DFT results

Calculations on Sn8Si7C in R3m, rhombohedral with PBEsol yield a cell volume per atom of 25.5 Å³ per atom. With LDA, we obtain for CdTl4P4S in R3m, rhombohedral (under 1.5 GPa pressure) a cell volume per atom of 25.7 Å³ per atom. Calculations on SrAu2AgZn2 in C2/m with HSE06 yield a cell volume per atom of 21.1 Å³ per atom. With PBEsol, we obtain for HfNb2VN4 in P3m1 a cell volume per atom of 10.2 Å³ per atom. Calculations on ordered Sn0.5Ge0.5 in P3m1, trigonal with PBEsol yield a cell volume per atom of 28.6 Å³ per atom. Calculations on CsO3Cl in P21/m with r2SCAN yield a cell volume per atom of 21.9 Å³ per atom. When CsO3Cl (R3m) is measured, the volume is 19.67 Å³/atom (298 K, diffraction). With MS2, we obtain for LiSr2NSe in P4/mmm, tetragonal a cell volume per atom of 21.5 Å³ per atom. Calculations on BS in R3m, rhombohedral with r2SCAN+rVV10 yield a cell volume per atom of 13.7 Å³ per atom. With PBEsol, we obtain for ordered Cd0.75Hg0.25SbAs0.5P0.5 in Cm, monoclinic a cell volume per atom of 23.5 Å³ per atom. With PBEsol, we obtain for SrScNiAs2 in I-4m2, tetragonal a cell volume per atom of 20.7 Å³ per atom. With PBEsol, we obtain for CaAu3Al2 in P6/mmm a cell volume per atom of 19.1 Å³ per atom. Calculations on LaBiRuAlO6 in R3, rhombohedral (under 12 GPa pressure) with r2SCAN yield a cell volume per atom of 11.0 Å³ per atom. With SevenNet-l3i5 (machine-learned potential), we obtain for KTaO3 in Pm-3m a cell volume per atom of 13.1 Å³ per atom. When KTaO3 (Pm-3m) is measured, the volume is 12.69 Å³/atom (298 K, diffraction). Calculations on Ag2CdSiTe4 in I-42m, tetragonal with vdW-DF-C09 yield a cell volume per atom of 30.7 Å³ per atom. With PBEsol, we obtain for ordered Hg0.25Zn0.75Te in Pmm2, orthorhombic a cell volume per atom of 29.4 Å³ per atom. Calculations on TiCu in Pmma with r2SCAN (remark: doubtful: it relaxed to a cell whose proportions differ from the given one's by over 8%) yield a cell volume per atom of 14.3 Å³ per atom. Experiment gives TiCu (P4/mmm) a volume of 14.08 Å³/atom (diffraction).